compound; space group; system; experiment; functional; result
Ni6CoMn; No. 25; +2% axial strain in the [010] direction; -; MACE-MPA-0 (machine-learned potential); "strain energy 3.058 meV/atom; axial stress under uniaxial loading (tensile positive) 4.213 GPa"
hexagonal WSi2; P6222; -; WSi2 (I4/mmm): Poisson's ratio 0.15 (single crystal, ultrasonic pulse echo at room temperature), Debye temperature 625 K (single crystal, from elastic constants, from pulse-echo elastic constants at room temperature); DFT (PBEsol); "elastic constant C44 144.3 GPa; Poisson's ratio (Voigt–Reuss–Hill average) 0.227; polycrystalline longitudinal sound velocity 6.689 km s⁻¹; speed of sound (shear waves, polycrystal) 3.978 km s⁻¹; elastic Debye temperature θ_D 552.6 K"